Computed values

## Ga1 In3 S2 Se2 [No. 156], Zn_{Ga} defect, -3% biaxial strain in the (0001) plane, 1/4 doping
PBE+D3(BJ) results
lattice parameter a: 3.770 Å
lattice constant c: 16.31 Å
average distance from the dopant site to its 4 nearest neighbors: 2.477 Å
ΔV/V (per-atom volumes): -1.742 %

## CuPt-ordered InGaAs2 [R3m], (11-20) surface, 8.4 Å film
DFT-PBE results
surface energy σ: 0.44 J/m²

## Ga2 N1 P1 [No. 156], (11-20) face, 3.5 Å thin film
DFT-r2SCAN results
mean NN distance: 1.939 Å
separation of the film's two opposite outermost atomic planes: 2.713 Å
minimum atomic pair distance r_min: 1.824 Å

## Ga1 In3 S1 Se3 [No. 6], ultrathin sheet, 2-layer-thick film
DFT (LDA) results
theoretical band gap E_g: 1.00 eV

## aluminium niobate [No. 30]
MACE-MPA-0+D3(BJ) (machine-learned potential) results
arithmetic mean of the Voigt and Reuss shear moduli: 72.13 GPa
VRH-averaged elastic modulus E: 191.0 GPa

## rutile VO2 [P42/mnm], (100) surface, 11.5 Å film
rev-vdW-DF2 results
remark: doubtful: it includes the strain energy of another functional's geometry
surface energy σ: 0.85 J/m²

## Co1 Ni1 W2 [No. 47], (110) face, 6.4 Å thin film
AM05 results
vacuum work function: 4.76 eV

## demicheleite-(I) (bismuth sulfide iodide), (010) face, 8.3 Å thin film
HSE06@PBE results
ionisation energy: 6.64 eV
experimental value: BiSI (Pnma): ionisation energy 6.1 eV (approximate, BiOI contamination on sample surface)

## Nb1 Si4 Ti3 [No. 47], neutral Ti_{Nb} defect, +1% biaxial epitaxial strain on (001) (ordered-phase indexing), 32-atom simulation cell
DFT-PBEsol results
D(E) averaged from about 0.4 eV below to about 0.4 eV above E_F: 0.625 states/eV per atom

## Cu1 Pt1 [No. 187], (11-20) face, 8.2 Å thin film
DFT-PBE results
mean NN distance: 2.588 Å
separation of the film's two opposite outermost atomic planes: 6.712 Å
minimum atomic pair distance r_min: 2.559 Å

## hafnium monosilicide [No. 194]
PW91 results
remark: doubtful
D(E) averaged from about 0.2 eV below to about 0.2 eV above E_F: 0.298 states/eV per atom
average Fermi velocity: 4.718 10⁵ m/s

## Sb2 Se1 Te2 [No. 160], ultrathin sheet, 1 ML
PET-OMat-S+D3(BJ) (machine-learned potential) results
cleaving energy: 0.49 J/m²

## Hf1 S6 Zr2, neutral V_{Zr} defect in a sheet, calculated in a cell of 27 atoms
DFT-HSE06 results
theoretical largest energy gap near the Fermi level: 2.291 eV
theoretical E_gap (HOMO-LUMO): 2.291 eV

## C4 Hf1 Zr3 [No. 221], substitutional vanadium on the Zr site, substituted fraction x = 1/12
DFT-r2SCAN results
D(E) averaged from about 0.4 eV below to about 0.4 eV above E_F: 0.170 states/eV per atom

## CoNi3Si8 [Pmmm], Sn substituting for Si (next to 1 Co and 3 Ni), 1 in 16
DFT (LDA) results
remark: doubtful: it includes the strain energy of another functional's geometry
energy of substitution: 1.60 eV

## Ru3 Ta1 [No. 221]
DFT-r2SCAN results
D(E) averaged from about 0.2 eV below to about 0.2 eV above E_F: 1.057 states/eV per atom
average Fermi velocity: 5.066 10⁵ m/s

## CuPt-ordered Ga2PAs, neutral Ga_{As} defect, 28-atom cell, chemical potentials of the pure elements
PW91 results
remark: doubtful: it includes the strain energy of another functional's geometry
E_f: 2.19 eV

## Hf2ZrCN2 [Imm2], (010) surface, 6.9 Å film
DFT-PBE results
vacuum work function: 2.55 eV

## molybdenite (molybdenum(IV) sulfide) [No. 194], neutral V_{Mo} defect, calculated in a cell of 24 atoms
PBE+D3(BJ) results
remark: doubtful: the moment doesn't fit the electron count, so bands are partly filled on this k-mesh
net magnetic moment of the simulation cell (spin only): 1.84 Bohr magnetons
largest single-site spin moment (m_max): 0.243 Bohr magnetons

## Al2 Ga3 In1 N6 [No. 156], C_{N} defect (next to 4 Al), substituted fraction x = 1/18
DFT-PBE results
lattice parameter a: 3.261 Å
lattice constant c: 15.86 Å
average distance from the dopant site to its 4 nearest neighbors: 2.001 Å
ΔV/V (per-atom volumes): 0.951 %

## rhenium nitride tetrachloride [No. 79], neutral Cl_{N} defect, calculated in a cell of 24 atoms
DFT-PBEsol results
remark: doubtful: the moment doesn't fit the electron count, so bands are partly filled on this k-mesh
net magnetic moment of the simulation cell (spin only): 1.706 Bohr magnetons
largest single-site spin moment (m_max): 0.247 Bohr magnetons

## Hf1 Se6 Ta1 Zr1 [No. 149], ultrathin sheet, 1 ML
PBE+D3(BJ) results
cleaving energy: 0.50 J/m²

## copper chromium disulfide [No. 160]
DFT-PBEsol results
lattice parameter a: 3.460 Å
lattice constant c: 18.10 Å
mass density: 4.768 g/cm^3
mean NN distance: 2.257 Å
minimum atomic pair distance r_min: 2.176 Å
experimental value: a = 3.482, c = 18.686 Å (diffraction)

## Li3 Nb1 S4 [No. 215]
HSE06@PBE results
theoretical largest energy gap near the Fermi level: 4.061 eV
theoretical E_gap (HOMO-LUMO): 4.061 eV

## platinum(IV) sulfide [No. 164], ultrathin sheet, 3-layer-thick film
DFT (LDA) results
ionisation energy: 5.61 eV

## Mo1 Si8 W3 [No. 65]
DFT-PBE results
D(E) averaged from about 0.4 eV below to about 0.4 eV above E_F: 0.128 states/eV per atom
arithmetic mean of the Voigt and Reuss shear moduli: 187.3 GPa
VRH-averaged elastic modulus E: 435.4 GPa

## Al3GaH12 [R-3m]
DFT-PBEsol results
harmonic average of the effective mass of holes over crystal directions: 0.601 mₑ
arithmetic mean of the Voigt and Reuss shear moduli: 30.53 GPa
VRH-averaged elastic modulus E: 70.03 GPa
maximum phonon frequency at Γ (simulation cell): 1879 cm^-1
ΔH_mix relative to AlH3 (Fd-3m) and GaH3 (Fd-3m): 9.452 meV per atom
Poisson's ratio ν_H in the Hill approximation: 0.147

## Al2 Cu3 Pt5 [No. 12]
r2SCAN+SOC results
remark: doubtful: it includes the strain energy of another functional's geometry
ΔH_f: -0.44 eV atom⁻¹

## N6 Nb1 Ta5 [No. 6], neutral V_{N} defect (site 6 of 6), calculated in a cell of 24 atoms
DFT-PBEsol results
D(E) averaged from about 0.4 eV below to about 0.4 eV above E_F: 0.225 states/eV per atom

## Sn3Ge5 [P-43m]
PET-MAD-S 1.6 (machine-learned potential) results
mean atomic volume: 27.5 Å3/atom

## Ge1 O4 Si1 [No. 65], neutral V_{Si} defect, calculated in a cell of 48 atoms
PBE+D3 results
remark: doubtful: the moment doesn't fit the electron count, so bands are partly filled on this k-mesh
net magnetic moment of the simulation cell (spin only): 3.353 Bohr magnetons
largest single-site spin moment (m_max): 0.287 Bohr magnetons

## YAlO3 [Pnma], (100) surface, 8.0 Å film
DFT-PBEsol results
mean NN distance: 1.935 Å
separation of the film's two opposite outermost atomic planes: 7.132 Å
minimum atomic pair distance r_min: 1.819 Å